[HSE06] LaPdSb2 (P4/nmm, No. 129): computed band gap = 0.00 eV
[PBEsol] TiNi3 (C2/m), Co substituting for Ni (site 1 of 2), 1 in 27 (remark: doubtful: the average over energy may be far from the value at the Fermi level itself, and can even change the other way): density of states within about 0.4 eV of the Fermi level = 0.530 states/eV per atom
[r²SCAN+rVV10] δ-Al3Ni2 (P-3m1), (11-20) surface, 8.0 Å film: surface energy = 2.08 J/m²
[PBEsol] V2Pd5 (C2/c), (001) surface, 7.0 Å film: mean distance to the nearest neighbour = 2.480 Å, distance between the film's outermost nuclei = 6.072 Å, shortest distance between two atoms = 2.391 Å
[PBEsol] MnPt2Al (P4/mmm, No. 123) (remark: not the ground state): bulk modulus = 195 GPa
[r²SCAN] ordered Mg0.125Cd0.875O (P3m1, No. 156), copper replacing cadmium (site 1 of 3), with 14.3% copper: net spin moment of the cell = 1.025 μB, largest spin moment on one atom = 0.686 μB
[HSE06] Mg2AgInS4 (Cm, No. 8), neutral native silver interstitial, cell size N_atoms = 32: computed widest gap near the Fermi level = 1.083 eV, computed gap between filled and empty levels = 0.000 eV
[r²SCAN+rVV10] Y3BiO6 (R-3, No. 148), germanium replacing bismuth (site 2 of 2), sublattice concentration 1/4: net spin moment of the cell = 1 μB, largest spin moment on one atom = 0.269 μB
[r²SCAN+D3(BJ)] NbRu3Si2 (P4/mmm), W substituting for Nb, 1 in 4: substitution energy = 0.56 eV
[TASK] Y2ScGaN4 (C2/m, No. 12), neutral antisite scandium on the gallium sublattice, cell size N_atoms = 32: computed widest gap near the Fermi level = 1.354 eV, computed gap between filled and empty levels = 1.354 eV
[r²SCAN] Co2Ag2Cu, slab cut parallel to the (001) plane, ≈11-Å-thick layer with the outermost Ag substituted by In, indices in the ordered crystal's lattice basis: net magnetic moment = 0.72 μB per atom
[PBEsol] ordered Ta0.75Nb0.25Fe3 (Im-3m, No. 229): net magnetic moment = 0.71 μB per atom
[LAK] ordered Mg0.25Zn0.75S (P-43m, No. 215), chlorine replacing sulfur, sublattice concentration 1/16: computed widest gap near the Fermi level = 3.255 eV, computed gap between filled and empty levels = 0.000 eV [experiment: Mg0.25Zn0.75S (alloy, P63mc): band gap 3.95 eV (film, 300 K, optical transmission)]
[r²SCAN] Mg3ZnIn (C2/m), (100) surface, 10.0 Å film: work function = 3.54 eV
[HISS] Pb5SSe2Te2 (I4mm, No. 107): computed band gap = 0.99 eV
[r²SCAN] ZrTaMo14 (Cmmm, No. 65), neutral molybdenum vacancy defect (site 4 of 6), 32-atom supercell, elemental reference states: formation energy = 3.39 eV
[r²SCAN] perovskite YTiO3 (Pnma, No. 62), silicon replacing oxygen (4-fold site), sublattice concentration 1/24: net spin moment of the cell = 6 μB, largest spin moment on one atom = 0.629 μB
[vdW-DF] Pt4SSe3Te4 (Pm, No. 6): density of states within about 0.4 eV of the Fermi level = 0.321 states/eV per atom
[r²SCAN] Co2CuAl3 (P4/mmm, No. 123): volume = 11.8 Å³ per atom
[r²SCAN] ordered Ga0.25Al0.75As (I-42m, No. 121), cadmium replacing aluminum (site 1 of 2), sublattice concentration 1/12 (remark: doubtful): net spin moment of the cell = 0.266 μB, largest spin moment on one atom = 0.029 μB
[r²SCAN] MgCd5ZnTe7 (R3m, No. 160), chlorine replacing tellurium (site 5 of 7), sublattice concentration 1/21: substitution energy = 0.35 eV
[r²SCAN] Y4RuNi3 (P4/mmm, No. 123): density of states within about 0.4 eV of the Fermi level = 0.553 states/eV per atom
[rev-vdW-DF2+U] La2NiN2 (I4/mmm), C substituting for N, 1 in 10 (remark: doubtful: the average over energy may be far from the value at the Fermi level itself, and can even change the other way): density of states within about 0.4 eV of the Fermi level = 0.324 states/eV per atom
[optB86b-vdW] Ba2Ca3Ag2(001) (C2/m, No. 12), film thickness 8.8 Å: density of states within about 0.2 eV of the Fermi level = 0.853 states/eV per atom